With r2SCAN+rVV10, we obtain for MnFe₈Pt₂Pd (Amm2) (+4.5% shear deformation between [001] and [010]) (remark: not the ground state) a magnetization M of 2.39 Bohr magnetons per atom.
Calculations on CoPt₇ (Fm3̄m) with r²SCAN (remark: doubtful) yield a B0 of 256 GPa.
With PET-OMat-S+D3(BJ) (machine-learned potential), we obtain for C₂₀H₁₄N₂ (P1̄) (pressure: 3 GPa) (remark: doubtful: it relaxed to a cell whose proportions differ from the given one's by over 8%) a V/N of 7.9 A^3/atom. In experiments on C20H14N2 (P-1) at ambient pressure, the volume is 9.23 Å³/atom (293 K, diffraction).
Calculations on WCu7 (I4/mmm) with MACE-MPA-0 (machine-learned potential) yield a V/N of 12.5 A^3/atom.
Calculations on Zr₂Ir₂InAl (P6̄m2) with rMGGAC yield an electronic DOS in a window of about ±0.2 eV centered on the Fermi energy of 0.600 states/eV per atom.
With PBEsol, we obtain for Mg₆SSeTe₄ (P3m1) (+1.12% shear deformation between [0001] and [112̄0]) an effective mass of electrons of 0.23 m0.
Calculations on Rb₄NaLiB₂P₄ (Cm) (keeping the K₄NaLiB₂P₄ lattice) with DD-RSH-CAM yield a lowest photon energy hν with α ≥ 10 μm⁻¹ of 3.519 eV, a reflectivity at 589 nm of 15.34 %, an index of refraction at 589 nm of 2.287, an absorption index k at 589 nm of 0.000, an index of refraction at 193 nm of 1.972 and an absorption index k at 193 nm of 1.070.
With PBEsol, we obtain for Nb4TaC5 (I4/m) (remark: without LO-TO splitting) a maximum zone-center phonon frequency (no LO-TO splitting) of 628 1/cm.
With PBEsol, we obtain for Sr2Ni4Mg3Zn3 (Cmmm) a theoretical VBM–CBM gap of 0.00 eV.
With rVV10, we obtain for RbTl2TaSe4 (I-42m) an effective mass of electrons of 1.03 m0.
With HSE06, we obtain for Ta₃NbO₆ (P1̄) a theoretical smallest valence-to-conduction band gap at the same k-point of 1.015 eV.
With PET-OMat-S (machine-learned potential), we obtain for CeAg₂In (P4₂/mmc) an enthalpy of formation of -0.08 eV per atom.
With MACE-MPA-0 (machine-learned potential), we obtain for Au₃Cu₂ (P3̄m1) (uniaxial [112̄0] strain of +2.4%) a V/N of 17.1 A^3/atom.
With LDA, we obtain for Ta₂TiCo₉ (R3m) an electronic DOS in a window of about ±0.4 eV centered on the Fermi energy of 1.285 states/eV per atom.
Calculations on Ti₆SnBi₂ (P6̄2m) (keeping the Zr₆SnBi₂ lattice) with r2SCAN+SOC yield an electronic DOS in a window of about ±0.2 eV centered on the Fermi energy of 1.024 states/eV per atom.
Calculations on La₄Co₂Cu (R3̄m) with r²SCAN yield an electronic DOS in a window of about ±0.2 eV centered on the Fermi energy of 0.682 states/eV per atom.
Calculations on Al₂SSe₂ (I4₁md) (pressure: 4 GPa) with HSE06 yield a V/N of 24.4 A^3/atom.
With PBEsol, we obtain for Ti₂Ta₂CoAl₇ (Imm2) an electronic DOS in a window of about ±0.4 eV centered on the Fermi energy of 0.592 states/eV per atom, a spin polarization near EF of -2.09 % and a maximum atom-resolved spin moment of 0.464 μ_B.
Calculations on Fe4Co6NiPd5 (P-1) with BEEF-vdW yield a magnetization M of 1.45 Bohr magnetons per atom.
With HSE06, we obtain for Sc₂IrCu (Fm3̄m) a B0 of 132 GPa.
With HSE06+D3(BJ), we obtain for NbS₂H (R3m) (remark: without LO-TO splitting) a maximum zone-center phonon frequency (no LO-TO splitting) of 1530 1/cm.
Calculations on Co₁₁Si₅ (Pm3̄m) with r²SCAN yield an enthalpy of formation of -0.30 eV per atom.
Calculations on Cr₃N₂ (R3̄c) with PBEsol yield a V/N of 8.8 A^3/atom.
Calculations on La₂PtNi₃ (R3̄m) with MACE-MPA-0 (machine-learned potential) yield a lowest Γ-point phonon frequency excluding acoustic modes (imaginary reported as negative) of 60.43 1/cm.